Computed values

Task: estimate the DFT-r2SCAN result for B-type Y2O3.
Answer: gap slope with pressure 13.6 meV/GPa, calculated gap slope with log volume -2.06 eV, calculated least direct gap slope with log volume -2.07 eV and hydrostatic bulk modulus 152 GPa
Experiment gives it a bulk modulus of 155 GPa (powder, pressure-volume equation of state).

Q: What does r2SCAN+rVV10 give for InIrSe3 (space group R-3)?
A: The gap slope with pressure is 118 meV/GPa, the calculated gap slope with log volume is -5.90 eV and the hydrostatic bulk modulus is 49.9 GPa.

Task: estimate the r2SCAN+U result for weberite-type Ag2MgCrF7 (space group Imma).
Answer: gap slope with pressure -12.5 meV/GPa, calculated gap slope with log volume 1.02 eV, calculated least direct gap slope with log volume 0.89 eV, log moment slope with log volume 0.04 and hydrostatic bulk modulus 81.7 GPa

Task: estimate the r2SCAN+rVV10 result for C6H20I4N2O2Pb (space group P21/c, #14).
Answer: gap slope with pressure -115 meV/GPa, calculated gap slope with log volume 1.91 eV, calculated least direct gap slope with log volume 1.86 eV and hydrostatic bulk modulus 16.6 GPa

Task: estimate the r2SCAN+U result for VMoF6 (space group Fm-3m, #225).
Answer: gap slope with pressure -14.0 meV/GPa, calculated gap slope with log volume 1.51 eV, calculated least direct gap slope with log volume 0.73 eV, log moment slope with log volume 0.15 and hydrostatic bulk modulus 108 GPa

Q: What does r2SCAN+rVV10 give for Sr5Sn2As6 (space group Pbam, #55)?
A: The gap slope with pressure is 29.1 meV/GPa, the calculated gap slope with log volume is -1.31 eV, the calculated least direct gap slope with log volume is -1.35 eV and the hydrostatic bulk modulus is 45.0 GPa.

Task: estimate the DFT-r2SCAN result for ZnO (space group P63mc).
Answer: gap slope with pressure 9.6 meV/GPa, calculated gap slope with log volume -1.44 eV, calculated least direct gap slope with log volume -1.44 eV and hydrostatic bulk modulus 150 GPa
In the lab, ZnO (wurtzite, P63mc) shows a pressure slope of the gap of 23.6 meV/GPa (powder, A-exciton ground state, micron-size particles, optical absorption). In the lab, ZnO (zincite, P63mc) shows a bulk modulus of 139.4 GPa (polycrystal, 298 K, adiabatic, 99% dense, ultrasonic interferometry).

Task: estimate the DFT-r2SCAN result for Gd2W2O9 (space group P21/c, #14).
Answer: gap slope with pressure 15.5 meV/GPa, calculated gap slope with log volume -2.03 eV, calculated least direct gap slope with log volume -2.08 eV, log moment slope with log volume 0.01 and hydrostatic bulk modulus 131 GPa

Q: What does DFT-r2SCAN give for Cu2ZnSiSe4 (space group Pmn21)?
A: The gap slope with pressure is 61.9 meV/GPa, the calculated gap slope with log volume is -4.36 eV, the calculated least direct gap slope with log volume is -4.36 eV and the hydrostatic bulk modulus is 70.5 GPa.

Q: What does DFT-r2SCAN give for BiOF (space group Pnma)?
A: The gap slope with pressure is -2.5 meV/GPa, the calculated gap slope with log volume is 0.13 eV, the calculated least direct gap slope with log volume is -0.30 eV and the hydrostatic bulk modulus is 51.7 GPa.

Task: estimate the DFT-r2SCAN result for Ca2Te3O8 (space group C2/c, #15).
Answer: gap slope with pressure -37.3 meV/GPa, calculated gap slope with log volume 1.05 eV, calculated least direct gap slope with log volume 1.05 eV and hydrostatic bulk modulus 28.1 GPa

Task: estimate the DFT-r2SCAN result for Eu2RuH6 (space group Fm-3m, #225).
Answer: gap slope with pressure -14.7 meV/GPa, calculated gap slope with log volume 0.83 eV, calculated least direct gap slope with log volume 0.76 eV, log moment slope with log volume 0.02 and hydrostatic bulk modulus 56.5 GPa

Q: What does r2SCAN+U give for β-Mn2GeO4?
A: The gap slope with pressure is -7.8 meV/GPa, the calculated gap slope with log volume is 1.23 eV, the calculated least direct gap slope with log volume is 1.07 eV, the log moment slope with log volume is 0.10 and the hydrostatic bulk modulus is 157 GPa.
Experiment gives Mn2GeO4 (olivine, Pnma) a bulk modulus of 123 GPa (powder, 300 K, high-pressure synchrotron x-ray diffraction).

Task: estimate the DFT-r2SCAN result for Sr3MgSb2O9 (space group P-3m1, #164).
Answer: gap slope with pressure 63.3 meV/GPa, calculated gap slope with log volume -9.18 eV, calculated least direct gap slope with log volume -9.24 eV and hydrostatic bulk modulus 145 GPa

Q: What does DFT-r2SCAN give for LaSbO2Se (space group Cmcm, #63)?
A: The gap slope with pressure is 38.2 meV/GPa, the calculated gap slope with log volume is -3.12 eV, the calculated least direct gap slope with log volume is -4.26 eV and the hydrostatic bulk modulus is 81.7 GPa.

Q: What does DFT-r2SCAN give for MnSc2Se2S2 (space group Cm)?
A: The gap slope with pressure is -62.2 meV/GPa, the calculated gap slope with log volume is 3.78 eV, the calculated least direct gap slope with log volume is 3.78 eV, the log moment slope with log volume is 0.12 and the hydrostatic bulk modulus is 60.8 GPa.

Task: estimate the r2SCAN+rVV10 result for Cs6PbS4 (space group P63mc, #186).
Answer: gap slope with pressure 43.4 meV/GPa, calculated gap slope with log volume -0.63 eV, calculated least direct gap slope with log volume -0.97 eV and hydrostatic bulk modulus 14.5 GPa

Q: What does r2SCAN+rVV10 give for C2H8ClN5O (space group P-1, #2)?
A: The gap slope with pressure is 4.6 meV/GPa, the calculated gap slope with log volume is -0.07 eV, the calculated least direct gap slope with log volume is 0.14 eV and the hydrostatic bulk modulus is 16.4 GPa.

Q: What does r2SCAN+rVV10 give for InGa2Cl7 (space group Pna21, #33)?
A: The gap slope with pressure is -221 meV/GPa, the calculated gap slope with log volume is 3.04 eV, the calculated least direct gap slope with log volume is 3.12 eV and the hydrostatic bulk modulus is 13.7 GPa.

Q: What does DFT-r2SCAN give for Cs2TeO4 (space group Pnma)?
A: The gap slope with pressure is 75.7 meV/GPa, the calculated gap slope with log volume is -1.56 eV, the calculated least direct gap slope with log volume is -1.56 eV and the hydrostatic bulk modulus is 20.6 GPa.

Task: estimate the r2SCAN+U result for MgCoF6 (space group R-3).
Answer: gap slope with pressure -19.7 meV/GPa, calculated gap slope with log volume 0.74 eV, calculated least direct gap slope with log volume 1.15 eV, log moment slope with log volume 0.16 and hydrostatic bulk modulus 37.4 GPa

Q: What does r2SCAN+rVV10 give for C20H22F4O6S2 (space group C2)?
A: The gap slope with pressure is -71.7 meV/GPa, the calculated gap slope with log volume is 0.95 eV, the calculated least direct gap slope with log volume is 0.79 eV and the hydrostatic bulk modulus is 13.3 GPa.

Q: What does DFT-r2SCAN give for Ca3TeO4Br2 (space group Amm2, #38)?
A: The gap slope with pressure is -54.3 meV/GPa, the calculated gap slope with log volume is 2.02 eV, the calculated least direct gap slope with log volume is 1.78 eV and the hydrostatic bulk modulus is 37.2 GPa.

Q: What does r2SCAN+U+rVV10 give for C4H6CoO6 (space group P21/c)?
A: The gap slope with pressure is -18.4 meV/GPa, the calculated gap slope with log volume is 0.19 eV, the calculated least direct gap slope with log volume is 0.16 eV, the log moment slope with log volume is 0.02 and the hydrostatic bulk modulus is 10.5 GPa.

Task: estimate the r2SCAN+U result for tetragonal CuCr2O4 (space group I41/amd, #141).
Answer: gap slope with pressure 8.7 meV/GPa, calculated gap slope with log volume -1.59 eV, calculated least direct gap slope with log volume -1.91 eV, log moment slope with log volume 0.25 and hydrostatic bulk modulus 182 GPa
Experiment gives CuCr2O4 (I41/amd) a bulk modulus of 152 GPa (powder, 300 K, diamond-cell X-ray diffraction in helium).

Q: What does r2SCAN+rVV10 give for In2ZrBr6 (space group P4/mnc, #128)?
A: The gap slope with pressure is -169 meV/GPa, the calculated gap slope with log volume is 3.40 eV, the calculated least direct gap slope with log volume is 2.60 eV and the hydrostatic bulk modulus is 20.2 GPa.

Task: estimate the r2SCAN+U result for Cr2Ge2O7 (space group C2/m, #12).
Answer: gap slope with pressure 9.4 meV/GPa, calculated gap slope with log volume -1.63 eV, calculated least direct gap slope with log volume -1.79 eV, log moment slope with log volume 0.19 and hydrostatic bulk modulus 174 GPa

Q: What does r2SCAN+U give for Mn3SnO6 (space group Pc, #7)?
A: The gap slope with pressure is -7.1 meV/GPa, the calculated gap slope with log volume is 1.00 eV, the calculated least direct gap slope with log volume is 0.90 eV, the log moment slope with log volume is 0.19 and the hydrostatic bulk modulus is 140 GPa.

Task: estimate the r2SCAN+rVV10 result for orthorhombic TeF6.
Answer: gap slope with pressure -61.6 meV/GPa, calculated gap slope with log volume 0.85 eV, calculated least direct gap slope with log volume 0.85 eV and hydrostatic bulk modulus 13.7 GPa

Task: estimate the DFT-r2SCAN result for Sc2ZrMoO8 (space group Cmmm).
Answer: gap slope with pressure 5.8 meV/GPa, calculated gap slope with log volume -1.09 eV, calculated least direct gap slope with log volume -1.14 eV and hydrostatic bulk modulus 189 GPa

Task: estimate the DFT-r2SCAN result for Sc2SiO4(CO3) (space group P-1).
Answer: gap slope with pressure 27.2 meV/GPa, calculated gap slope with log volume -4.08 eV, calculated least direct gap slope with log volume -3.41 eV and hydrostatic bulk modulus 150 GPa

Q: What does DFT-r2SCAN give for KVO2(SeO4)·H2O (space group P21/c, #14)?
A: The gap slope with pressure is 4.8 meV/GPa, the calculated gap slope with log volume is -0.18 eV, the calculated least direct gap slope with log volume is -0.37 eV and the hydrostatic bulk modulus is 37.4 GPa.